Crystal & Space group & Case & Theory & Remark & Result & measured \\
\hline
molybdenum ditelluride (MoTe$_2$) & - & isolated sheet, +3.6% in-plane biaxial strain & PBE & - & electron affinity χ 4.24 eV & - \\
tetragonal lead titanate & P4mm, No. 99 & (001) plane strained biaxially by +2% & PBEsol & - & V/N 12.6 Å³ per atom & unstrained PbTiO3 (P4mm): volume = 12.66 Å³/atom (90 K, diffraction) \\
YAl7N8 & P3m1 & - & HSE06@PBE & - & calculated E$_g$ (direct) 3.930 eV & - \\
HfZr2Nb2O10 & R-3m & - & MACE-MPA-0 (machine-learned potential) & - & lowest Γ-point phonon frequency excluding acoustic modes (imaginary reported as negative) 72.32 cm-1 & - \\
K$_4$Sb$_2$O$_5$ & Amm2, No. 38 & under uniaxial strain of -1.2% in the [001] direction & PBE & doubtful & energy relative to the unstrained structure 0.452 meV atom⁻¹ & - \\
zinc-blende SiGe & - & (001) biaxial strain, ε$_∥$ = +1%, ε$_⊥$ = 0 & GW (G0W0 from LDA) & - & calculated E$_g$ (direct) 1.980 eV & - \\
HfSi2O6 & C2 & - & PBE & without LO-TO splitting & top zone-centre optical mode 1066 cm-1 & - \\
Zr$_2$Ti$_2$NbN$_5$ & Immm, No. 71 & (100) plane strained biaxially by +1.5% & r2SCAN & - & cell parameter a 3.093 Å; unit cell dimension b 4.508 Å; unit-cell edge length c 15.86 Å; crystallographic density D$_x$ 6.623 g/cm3; mean nearest-neighbour distance 2.190 Å; distance from zirconium to the closest atom in its first coordination shell 2.219 Å & - \\
Ga$_3$AlAs$_4$ & R3m, No. 160 & under uniaxial strain of +1.5% in the [1$\bar{1}$00] direction & GFN1-xTB (tight binding) & - & energy relative to the unstrained structure 1.258 meV atom⁻¹; uniaxial stress σ (positive in tension) 1.161 GPa & - \\
Li$_6$O$_2$ClBr & P4/mmm, No. 123 & - & PBEsol & - & lowest Γ-point phonon frequency excluding acoustic modes (imaginary reported as negative) 111.9 cm-1; relative permittivity ε$_r$ (electronic contribution, averaged over directions) 3.464; n$_∞$ (orientational average) 1.861; optical birefringence (extraordinary minus ordinary) -0.004 & - \\
CoNiAl$_2$ & P2/m, No. 10 & - & MACE-MPA-0 (machine-learned potential) & - & incompressibility 145 GPa & - \\
K2PbCuBr6 & Fm-3m & - & SevenNet-0 (machine-learned potential) & - & V/N 34.2 Å³ per atom & - \\
PbC$_3$ & P$\bar{4}$m2, No. 115 & using the SnC$_3$ cell parameters & PET-OMat-S (machine-learned potential) & - & incompressibility 233 GPa & - \\
MgZnO$_2$ & P3m1, No. 156 & (10$\bar{1}$0) plane strained biaxially by -2% & PBEsol & doubtful & directional harmonic mean hole mass ⟨1/m$_h$*⟩⁻¹ 0.744 mₑ & - \\
HfSi$_5$C$_6$ & P3m1, No. 156 & - & LDA & - & electron effective mass 1.04 mₑ & - \\
LaLuAl$_2$O$_6$ & P4/mmm, No. 123 & - & LDA & - & V/N 9.9 Å³ per atom & - \\